DFT results

* A-type Sc<sub>2</sub>O<sub>3</sub>: PBEsol calculated lowest direct bandgap 3.742 eV [observed: Sc2O3 (Ia-3): band gap 5.7 eV]
* MgGeO3 (R32): HSE06@PBE calculated lowest direct bandgap 4.478 eV [observed: MgGeO3 (Pbca): optical gap 5.68 eV (polycrystal, 295 K, diffuse reflectance)]
* Cs2BaPbI6 (P4/mmm): HSE06@PBE calculated lowest direct bandgap 2.573 eV
* orthorhombic ZrSi<sub>2</sub>O<sub>6</sub> (#21), keeping the GeSi<sub>2</sub>O<sub>6</sub> lattice: HSE06@PBE calculated lowest direct bandgap 6.449 eV
* hexagonal ordered Ge<sub>1.5</sub>Si<sub>1.5</sub>N<sub>4</sub> (#174), (0001)-plane biaxial strain: +0.8%: PBEsol calculated lowest direct bandgap 3.018 eV
* hexagonal Ca<sub>2</sub>H<sub>3</sub>PO<sub>6</sub> (#189), +2.4% uniaxial strain parallel to [0001]: LDA calculated lowest direct bandgap 1.257 eV
* GaAlPSb (Pmm2): mBJ calculated lowest direct bandgap 1.090 eV
* trigonal CaSnPbCl<sub>6</sub> (#149), (0001)-plane biaxial strain: -2.4%: HSE06@PBE calculated lowest direct bandgap 3.900 eV